Simulation summary

GGA-PBEsol gives In3Ga3AsP5 (space group #8) a ΔHf of -0.25 eV/atom. GGA-PBEsol predicts that GaBAs2 (space group #160) has a computed max. energy gap near EF of 0.286 eV and a computed electronic gap between occupied and empty levels of 0.286 eV. GGA-PBE predicts that Pb2GeSiO8 (space group #12) has a ΔHf of -1.34 eV/atom. PW91 gives an ordered MgS0.5Se0.5(11-20) slab (space group #160) (18.2 Å thick layer) a CBM depth below vacuum of 3.27 eV. PW91 gives Au3Cd (space group #221) (remark: doubtful: it includes the strain energy of another functional's geometry) a ΔHf of -0.14 eV/atom. MS2 predicts that GaBPAs (space group #160) has a density of states within about 0.4 eV of the Fermi energy of 0.035 states/eV per atom. GGA-PBE gives As_{Al}^{0} in GaAl3As3Sb (space group #160) (32-atom cell, chemical potentials of the pure elements) (remark: doubtful: it includes the strain energy of another functional's geometry) a ΔEf of 2.05 eV. r²SCAN gives a CeCo2Si2(100) slab (space group #139) (3.9 Å thick layer) a computed Eg^dir of 0.487 eV. PET-OMat-S (machine-learned potential) gives Fe6AsP2 (space group #174) a volume of 11.4 Å^3/atom. In experiments on HfO2 (phase not stated), the band gap is 5.8 eV. DFT-LDA gives HfO2 (space group Pca21) a computed band gap of 4.25 eV. r²SCAN predicts that a 2D sheet of Hf2ZrSe6 has a CBM depth below vacuum of 5.03 eV. GGA-PBE gives Fe4Co6MnNi5 (space group #69) an average distance d_avg from Mn to the 12 nearest atoms of 2.529 Å. GGA-PBE predicts that a HfNb2VC4(11-20) slab (space group #160) (4.7 Å thick layer) has an average nearest-neighbor distance of 2.121 Å, a film thickness measured between the outermost atomic centers of 3.206 Å and a smallest interatomic separation of 1.998 Å. In experiments on CuI (F-43m), the bulk modulus is 36.6 GPa (powder, high-pressure neutron diffraction). GFN1-xTB (tight binding) gives γ-CuI (space group F-43m) an incompressibility of 53 GPa. SevenNet-l3i5 (machine-learned potential) gives P_{C} in Si4GeC3 (space group #215) (substituted fraction x = 1/12) a substitutional energy of -0.24 eV. When bulk SiO2 (amorphous) is measured, the band gap is 9.1 eV. HSE06@PBE gives an alpha-cristobalite silica(100) slab (10.1 Å thick layer) a computed band gap of 4.20 eV.